PET-OMat-S (machine-learned potential) predicts that ZnCl2 (I-42d) has a volume of 29.0 Å³ per atom. As measured, ZnCl2 (P21/c) has a volume of 25.33 Å³/atom (diffraction).
SevenNet-l3i5 (machine-learned potential) predicts that CoNiCd2Sb8 (P-1) has a volume of 24.7 Å³ per atom.
GGA-PBE predicts that Hf3Ta9In10 (C2/m) has a density of 12.08 g/cm³, a mean distance to the nearest neighbour of 2.889 Å, a lattice constant a of 16.44 Å, a lattice constant b of 9.602 Å, a lattice constant c of 5.769 Å and a β of the conventional cell of 90.21 °.
rev-vdW-DF2 gives boron arsenide (BAs) (P3m1) a volume of 18.3 Å³ per atom. In experiments on BAs (F-43m), the volume is 13.63 Å³/atom (diffraction).
r2SCAN+SOC gives a neutral N vacancy (site 6 of 6) in W3Mo5N8 (Cm) (32-atom cell) a density of states within about 0.4 eV of the Fermi level of 0.374 states/eV per atom.
r²SCAN predicts that Th-site Ba in ThWB4 (Cmmm) (1 in 4) has a density of states within about 0.4 eV of the Fermi level of 0.229 states/eV per atom.
SevenNet-l3i5 (machine-learned potential) gives the (110) surface of Ni2GeSi (Pmm2) (4.6 Å film) a surface energy of 0.71 J/m².
PBE+D3 gives an ultrathin sheet of InGaSe2 (R3m) (1 layer) (remark: doubtful: it includes the strain energy of another functional's geometry) a formation energy of -0.48 eV per atom.